rutile MnF2: calculated and measured properties

C11. Measurements give 100.2 GPa (rutile, single crystal, resonance frequency). Calculations give 107 GPa with DFT-r2SCAN, 104 GPa with DFT-HSE06, 103 GPa with B3LYP, 104 GPa with vdW-DF3-opt2, 87 GPa with revPBE, 119 GPa with DFT (LDA), 106 GPa with DFT-PBEsol, 100 GPa with vdW-DF-cx, 105 GPa with PBE0, 103 GPa with optB88-vdW, 118 GPa with SCAN, 92.7 GPa with BEEF-vdW, 97 GPa with DFT-PBE and 106 GPa with OFR2.

Debye temperature. In the lab it is 402.7 K (rutile, 300 K, from elastic constants, Hill average of single-crystal constants, pulse ultrasonic). Calculations give 388.1 K with PBEsol+U, 398 K with PBE0, 384 K with SCAN, 374.7 K with DFT-PBE, 367 K with r²SCAN+D4, 370.4 K with DFT-PBEsol, 372 K with PBE+U, 397 K with DFT-HSE06, 386.7 K with DFT-r2SCAN, 370 K with BEEF-vdW, 361.5 K with SevenNet-l3i5 (machine-learned potential), 398 K with HSEsol, 358 K with DFT (LDA) and 356 K with revTPSS.

Formation energy. In the lab it is -189 kcal/mol, or -2.73 eV/atom (formation enthalpy, single crystal, 298 K), -190 kcal/mol, or -2.75 eV/atom (formation enthalpy, 298 K) and -795.5 kJ/mol, or -2.748 eV/atom (formation enthalpy, 298 K). Calculations give -3.034 eV/atom with r²SCANh, -2.418 eV/atom with rev-vdW-DF2, -2.429 eV/atom with vdW-DF3-opt2, -2.92 eV/atom with DFT-HSE06, -3.116 eV/atom with LAK, -2.92 eV/atom with r²SCAN+D4, -2.219 eV/atom with DFT-PBEsol, -2.247 eV/atom with DFT (LDA), -2.892 eV/atom with DFT-r2SCAN, -2.955 eV/atom with HSE06+D3, -2.942 eV/atom with r²SCAN+U+rVV10, -2.691 eV/atom with vdW-DF2, -2.332 eV/atom with DFT-PBE and -2.933 eV/atom with PBE0.

C44. Measurements give 30.9 GPa (295 K, average of earlier room-temperature measurements). Calculations give 27.9 GPa with DFT-r2SCAN, 25.8 GPa with DFT-PBEsol, 29.7 GPa with PBE0, 28.1 GPa with r²SCAN+rVV10, 25.8 GPa with vdW-DF3-opt2, 29.6 GPa with B3LYP, 25.9 GPa with optB86b-vdW, 26.2 GPa with DFT (LDA), 24.5 GPa with RPBE, 25.4 GPa with OFR2, 29.8 GPa with DFT-HSE06, 24.8 GPa with revPBE, 26.6 GPa with LAK and 25.5 GPa with DFT-PBE.

Electronic dielectric constant. Measurements give 2.25 (rutile, single crystal, along c, infrared reflectivity). Calculations give 2.31 with B3LYP, 2.27 with PBE0, 3.46 with DFT (LDA), 2.68 with RPBE, 2.33 with HSEsol, 2.41 with PBE+U, 2.85 with BLYP, 3.04 with DFT-PBEsol, 2.24 with r²SCAN+U shifted to the HSE06 gap, 2.35 with r²SCAN+U with independent particles and r²SCAN+U's gap, on the r²SCAN+U structure, 2.15 with r²SCAN+U with independent particles and G0W0's gap, on the r²SCAN+U structure, 2.28 with DFT-HSE06, 2.71 with revPBE and 2.85 with DFT-PBE.

Longitudinal speed of sound. Measurements give 5.738 km/s (rutile, 298 K, isotropic Hill average from single-crystal elastic constants, resonance). Calculations give 5.7 km/s with optB88-vdW, 5.88 km/s with DFT-r2SCAN, 5.76 km/s with MS2, 5.88 km/s with LAK, 5.46 km/s with SevenNet-l3i5 (machine-learned potential), 5.85 km/s with DFT (LDA), 5.72 km/s with OFR2, 5.85 km/s with r²SCAN+D4, 5.71 km/s with vdW-DF3-opt2, 5.655 km/s with DFT-PBE, 5.64 km/s with AM05, 5.72 km/s with DFT-PBEsol, 5.43 km/s with RPBE and 5.69 km/s with optB86b-vdW.